Formula  Space group  Case  Theory  Result  measured
L12 scandium trialuminide  Pm-3m  (221) surface  r2SCAN meta-GGA  work function 4.04 eV  -
Sr6BiO8  Fm-3m  -  r2SCAN meta-GGA  volume 17.9 Å³/atom  -
CaPtGe  Pnma  -  r2SCAN meta-GGA  volume 19.6 Å³/atom  volume = 19.59 Å³/atom (diffraction)
TbFe3B2  P6/mmm  -  r2SCAN meta-GGA  E_f -0.24 eV per atom  -